Simulation summary

HSE06 gives BiS2 (C2/m) a calculated minimum direct band gap of 1.91 eV and a calculated Eg (with SOC) of 1.23 eV. In experiments on it, the band gap is 1.1 eV (monoclinic high-pressure phase, powder, UV-Vis-NIR spectroscopy).
HSE06 gives SnMgK2Te4 (I-42m, #121) a calculated minimum direct band gap of 1.78 eV.
HSE06 gives SmKGeSe4 (P2_1, #4) (remark: 4f levels left out) a calculated minimum direct band gap of 2.60 eV and a calculated Eg (with SOC) of 2.52 eV. When it is measured, the band gap is 2.2 eV.
r2SCAN+rVV10 gives ZrRb2Te3 (P2_1/c, #14) a calculated minimum direct band gap of 0.56 eV.
r2SCAN+rVV10 predicts that ordered CdTe0.5S0.5 (P-4m2, #115) has a calculated minimum direct band gap of 0.91 eV.
HSE06 predicts that Mg2GeSiN4 (Pmn2_1, #31) has a calculated minimum direct band gap of 3.96 eV.
r2SCAN gives CuInTe2 (I-42d) a calculated minimum direct band gap of 0.41 eV and a calculated Eg (with SOC) of 0.26 eV. As measured, CuInTe2 (I-42d) has a band gap of 0.95 eV (chalcopyrite, 298 K) and a band gap of 1.06 eV.
HSE06 predicts that Na2Al2P2O12S (Cc, #9) has a calculated minimum direct band gap of 7.30 eV.
r2SCAN predicts that In2Ba3O6 (I4/mmm, #139) has a calculated minimum direct band gap of 1.96 eV.
HSE06 predicts that 2H-WSe2 (P63/mmc) has a calculated minimum direct band gap of 1.94 eV. As measured, it has a smallest direct gap of 1.62 eV (300 K, piezoreflectance).
HSE06 gives ScSeS (P-1, #2) a calculated minimum direct band gap of 1.86 eV and a calculated Eg (with SOC) of 1.79 eV.
HSE06 predicts that WBiAsO6 (Amm2, #38) has a calculated minimum direct band gap of 3.78 eV, a volumetric mass density of 7.32 g/cm3 and a ΔE vs. competing phases of 20 meV per atom.